First-principles data

AlB2P2As (I-4m2) (+2% equibiaxial strain in (001), other strain components zero) was studied in HSE06, where its computed band gap equals 1.45 eV.

Measurements on NaSbS2 (monoclinic, C2/c) find a band gap of 1.73 eV (powder, 300 K, UV-Vis diffuse reflectance). NaSbS2 (R3m) was studied in PBEsol, where its computed band gap equals 0.67 eV.

Mg2Ge2PBi3 (C2) (+2.25% [001]/[010] shear strain) was studied in HSE06 (remark: doubtful: the gap is so narrow that the bands may be crossed or inverted), where its computed band gap equals 0.13 eV.

Ga4C3 (R-3m) ((0001) plane strained biaxially by +1.6%) was studied in GW (G₀W₀@r2SCAN), where its computed band gap equals 1.07 eV.

Zr2AlC (C2/m) was studied in HSE06, where its computed band gap equals 0.00 eV.

CsAgPo (P4/nmm) (+3% biaxial strain in the (001) plane, other dimensions held) was studied in HSE06, where its computed band gap equals 1.01 eV.

ordered AlP0.5Sb0.5 (P3m1) (at 2 GPa) was studied in HSE06, where its computed band gap equals 1.00 eV.

Within LDA, Ni4CaO8 (R-3m) is found to have a computed band gap of 0.00 eV.